First-principles data

r²SCAN gives TaNb2Os4Ir [Amm2] a magnetization M of 0.00 μB per atom.
r²SCAN predicts that MgIr$_{3}$Pt$_{2}$Zn$_{4}$ [P4/mmm] has a magnetization M of 0.00 μB per atom.
r²SCAN gives RaPb$_{4}$WO$_{8}$ [P-4n2] an E$_{f}$ of -1.88 eV atom⁻¹.
r²SCAN gives calcium selenide [P6$_{3}$/mmc] an energy relative to competing phases of 157 meV atom⁻¹ and a cohesive energy E$_{c}$ of 4.47 eV atom⁻¹. In the lab, CaSe (Fm-3m) shows a cohesive energy of 185 kcal/mol (six-coordinate structure).
r²SCAN gives TiBN [Cmcm] a magnetization M of 0.00 μB per atom.
r²SCAN gives Na2HgF6 [P-31m] a crystallographic density D$_{x}$ of 4.71 g/cc, an energy relative to competing phases of 22 meV atom⁻¹ and a cohesive energy E$_{c}$ of 2.79 eV atom⁻¹.
r2SCAN+U predicts that Rb$_{2}$ScTiCl$_{6}$ [P-3m1] has a computed min. direct gap of 0.34 eV.
PBE gives Mn$_{7}$B$_{8}$ [Cm] a crystallographic density D$_{x}$ of 6.15 g/cc, an energy relative to competing phases of 106 meV atom⁻¹, a cohesive energy E$_{c}$ of 5.51 eV atom⁻¹ and a DOS at E$_{F}$ of 0.60 per eV per atom.
r²SCAN gives Cs3Ag2CrTe3 [P4/nmm] an E$_{f}$ of -0.70 eV atom⁻¹.
r2SCAN+rVV10 gives gadolinium bismuthide [Fm-3m] a crystallographic density D$_{x}$ of 9.52 g/cc, an energy relative to competing phases of -192 meV atom⁻¹, a cohesive energy E$_{c}$ of 4.52 eV atom⁻¹ and a DOS at E$_{F}$ of 0.12 per eV per atom.
r2SCAN+U+rVV10 predicts that ZnMnWBr7 [C2/m] (remark: the magnetic order is undecided) has a highest magnetic moment on any atom of 4.54 Bohr magnetons and a magnetization of 0.20 T.
r²SCAN gives LiMnSe2 [I-42d] an E$_{f}$ of -0.91 eV atom⁻¹.
HSE06 gives Tl$_{3}$PS$_{3}$ [R3m] a computed min. direct gap of 1.52 eV.
r2SCANh predicts that clinocervantite (antimony tetroxide) has a computed min. direct gap of 3.27 eV, a crystallographic density D$_{x}$ of 6.49 g/cc and an energy relative to competing phases of 146 meV atom⁻¹. Experimentally, SbO2 (cervantite, Pna21) has a density of 6.64 g/cm³ (synthetic). Experimentally, SbO2 (Pna21) has a band gap of 3.26 eV (powder, UV-vis absorption at room temperature).
HSE06 predicts that Ag1 Li1 Te4 Y2 [P3m1] has a mean atomic volume of 30.4 Å³/atom.
r2SCAN+rVV10 predicts that NaSr$_{2}$GdTe$_{4}$ [I-4m2] has an E$_{f}$ of -1.74 eV atom⁻¹.
r2SCANh gives Ba$_{2}$GaNbO$_{6}$ [P6$_{3}$/mmc] a magnetization M of 0.00 μB per atom.
r2SCAN+rVV10 predicts that Cs$_{2}$CoAs$_{2}$ [Amm2] has a highest magnetic moment on any atom of 1.29 Bohr magnetons, a magnetization of 0.00 T and an energy of the lowest non-ferromagnetic order relative to the ferromagnetic state of -15 meV per magnetic atom.
r²SCAN predicts that TaWB$_{4}$ [P6$_{3}$mc] has an E$_{f}$ of -0.52 eV atom⁻¹.
r²SCAN predicts that BaCo(CO$_{3}$)$_{2}$ [R-3m] has an E$_{f}$ of -1.89 eV atom⁻¹.
r²SCAN predicts that MgVO$_{3}$ [R-3] has a highest magnetic moment on any atom of 0.73 Bohr magnetons and a magnetization of 0.00 T.
r2SCAN+rVV10 gives Ba$_{3}$PdS$_{5}$ [P6$_{3}$/mcm] a magnetization M of 0.11 μB per atom.
r²SCAN gives RbP$_{3}$O$_{8}$ [P1] a crystallographic density D$_{x}$ of 2.35 g/cc, an energy relative to competing phases of 16 meV atom⁻¹ and a cohesive energy E$_{c}$ of 5.04 eV atom⁻¹.
r²SCAN predicts that B1 Br1 C2 Sr1 [P21] has a magnetization M of 0.00 μB per atom.